First-principles data

| Formula | Symmetry | Case | experiment | Method | Calculated band gap [eV] |
|---|---|---|---|---|---|
| LaPdAuAg | R3m | (11-20) surface, 9.2 Å film | - | GGA-PBEsol | 0.0 |
| titanium germanide Ti3Ge | Cmcm | (010) face, 9.1-Å-thick slab | - | MVS | 0.0 |
| zirconium aluminum molybdenum nitride ZrAlMoN3 | I4mm | (110) face, 6.5-Å-thick slab | - | DFT-LDA | 0.0 |
| Ba2ZnNAs | P21/m | (010) face, 6.2-Å-thick slab | - | HSE | 0.8 |
| Sc-Co-In compound Sc3CoIn | P63/mmc | - | - | GGA-PBEsol | 0.0 |
| U2N2Te | I4/mmm | (101) face, 7.3-Å-thick slab | - | r2SCAN+SOC | 0.0 |
| Ba-Pd-Zn compound BaPdZn2 | Cmcm | (001) face, 11.3-Å-thick slab | - | r2SCAN-L | 0.0 |
| cadmium mercury zinc selenide Cd2HgZn2Se5 | R3m | (11-20) face, 6.3-Å-thick slab | - | r2SCAN+D4 | 1.7 |
| Co-Ni-Cu-Al compound CoNiCuAl | F-43m | - | - | r²SCAN | 0.0 |
| Sc-Hf-Ir compound Sc2HfIr2 | P-3m1 | (11-20) face, 4.5-Å-thick slab | - | HSE | 0.0 |
| rubidium copper vanadium sulfide Rb2CuVS4 | Fddd | (010) face, 9.9-Å-thick slab | - | HSE | 1.5 |
| Ta-Ni compound Ta7Ni6 | R-3m | (10-11) face, 12.5-Å-thick slab | - | HSE | 0.0 |
| SnSSe | P2/m | nanosheet, 1-layer slab | SnSSe (alloy, P-3m1): band gap = 1.59 eV (nanostructure, diffuse reflectance) | HSE06+D3 | 1.8 |
| Mg-Cu-Zn compound Mg4Cu5Zn | P4/mmm | - | - | HSE | 0.0 |
| Nb2Al3 | C2/m | (100) surface, 10.4 Å film | - | GGA-PBEsol | 0.0 |
| Pd-Au-Ag compound Pd6Au5Ag | P2/m | (001) face, 20.6-Å-thick slab | - | GGA-PBEsol | 0.0 |